B2Ga3InP6 (space group P-4m2) | DFT (PBEsol) | formation energy -0.2 eV atom⁻¹
GaIn2Tb (space group Fm-3m) | MACE-MPA-0 (machine-learned potential) | formation energy -0.1 eV atom⁻¹
NbSi8Ti2V (space group Amm2) | PET-OMAD-S (machine-learned potential) | formation energy -0.6 eV atom⁻¹
C3Nb2Ta (space group Cmmm) | DFT (PBE) (remark: doubtful: it includes the strain energy of another functional's geometry) | formation energy -0.6 eV atom⁻¹
Hf2O6Sn (space group I4/mmm) | DFT (PBE) (remark: doubtful: it includes the strain energy of another functional's geometry) | formation energy -2.8 eV atom⁻¹
CuHg3 (space group Pm-3m) | DFT (LDA) | formation energy 0.2 eV atom⁻¹
ordered Mg0.25Zn0.75O (space group P3m1) | SevenNet-0 (machine-learned potential) | formation energy -1.8 eV atom⁻¹
F2Ge (space group Fm-3m) | rev-vdW-DF2 | formation energy -2.0 eV atom⁻¹ [lab value: F2Ge (P212121): formation enthalpy -157.3 kcal/mol (single crystal, 298 K, fluorine bomb calorimetry)]
S4SnW (space group I-4) | DFT (PBE) | formation energy -0.3 eV atom⁻¹
NbRu4TaTi2 (space group Pmmm) | PET-MAD-S 1.6 (machine-learned potential) | formation energy -0.6 eV atom⁻¹
Cr3Si-type AlNb3 | rSCAN (remark: doubtful: it includes the strain energy of another functional's geometry) | formation energy -0.2 eV atom⁻¹ [lab value: formation enthalpy -77 kJ/mol (powder, 298 K, Knudsen effusion vapour pressure)]
C4GePb5 (space group R3m) | SCAN (remark: doubtful: it includes the strain energy of another functional's geometry) | formation energy 1.3 eV atom⁻¹
B6Sm4V3 (space group R-3m) | DFT (PBE) | formation energy -0.3 eV atom⁻¹
F6TaZr (space group Fm-3m) | DFT (PBEsol) | formation energy -2.9 eV atom⁻¹
L12 Ir3Ta (space group Pm-3m) | DFT (PBEsol) | formation energy -0.7 eV atom⁻¹
O6Pb2TaTi (space group P4/mmm) | DFT (PBE) | formation energy -2.2 eV atom⁻¹
MgPbSe2 (space group R-3m) | DFT (LDA) | formation energy -0.9 eV atom⁻¹
Co3Pd (space group Pmmm) | MACE-MPA-0 (machine-learned potential) | formation energy 0.1 eV atom⁻¹
L10 NiPt (space group P4/mmm) | DFT (LDA) | formation energy -0.1 eV atom⁻¹ [lab value: Pt0.5Ni0.5 (alloy, Fm-3m): formation enthalpy -9.264 kJ/mol (298 K, solid solution, from solid Pt and Ni)]
ordered Zr0.25Hf0.75Si (space group Pm) | DFT (PBEsol) | formation energy -1.0 eV atom⁻¹
ScAlN2 (space group Pna21) | optB86b-vdW (remark: doubtful: it includes the strain energy of another functional's geometry) | formation energy -1.7 eV atom⁻¹
ReS4W (space group P-6m2) | DFT (LDA) (remark: doubtful: it includes the strain energy of another functional's geometry) | formation energy -0.7 eV atom⁻¹
CoFe (space group R-3m) | DFT (PBE) (remark: doubtful: it includes the strain energy of another functional's geometry) | formation energy 0.1 eV atom⁻¹
TaMoCN (space group Cm) | rVV10 (remark: doubtful: it includes the strain energy of another functional's geometry) | formation energy -0.6 eV atom⁻¹